- Co2Si (space group Fm-3m, No. 225), ferromagnetic (110) sheets with alternating magnetization: LDA (remark: doubtful) mean density of states in a window of roughly ±0.4 eV centred on EF 1.305 states/eV per atom
- AuNiSe2 (space group Amm2, No. 38): PBE (remark: doubtful: it relaxed to a cell whose proportions differ from the given one's by over 8%) mean density of states in a window of roughly ±0.4 eV centred on EF 0.825 states/eV per atom
- PdCrO2 (space group C2/m, No. 12): PBE mean density of states in a window of roughly ±0.4 eV centred on EF 0.322 states/eV per atom, largest atomic spin magnetic moment 2.631 μB [experiment: PdCrO2 (delafossite, R-3m): ordered moment 2.2 μB (single crystal, for Cr, 2 K, single-crystal neutron diffraction)]
- CuAl5 (space group Pmmn, No. 59), at a pressure of 1.5 GPa: r2SCAN mean density of states in a window of roughly ±0.4 eV centred on EF 0.366 states/eV per atom
- WMoN2 (space group C2/m, No. 12): PBEsol mean density of states in a window of roughly ±0.4 eV centred on EF 0.441 states/eV per atom
- RuCo2PdSi8 (space group Pmmm, No. 47): optB88-vdW mean density of states in a window of roughly ±0.4 eV centred on EF 0.324 states/eV per atom
- ZrNi6Ge3Si3 (space group P-6m2, No. 187): r2SCAN mean density of states in a window of roughly ±0.4 eV centred on EF 0.566 states/eV per atom
- Co2Pd2SiGe (space group Pm, No. 6), same cell size and shape as Co2Ni2SiGe: PBE mean density of states in a window of roughly ±0.4 eV centred on EF 0.624 states/eV per atom
- Ta3WSi8 (space group Immm, No. 71): r2SCAN mean density of states in a window of roughly ±0.4 eV centred on EF 0.234 states/eV per atom
- Zr3O (space group R32): PBEsol mean density of states in a window of roughly ±0.4 eV centred on EF 0.636 states/eV per atom
- Lu2Zn17 (space group R-3m, No. 166), +1.6% (0001) biaxial strain: r2SCAN mean density of states in a window of roughly ±0.4 eV centred on EF 0.216 states/eV per atom, energy difference ΔE with respect to the unstrained lattice 4.899 meV per atom, average in-plane stress (tensile positive) 3.179 GPa
- CoGa3 (space group P4_2/mnm, No. 136): PBEsol mean density of states in a window of roughly ±0.4 eV centred on EF 0.397 states/eV per atom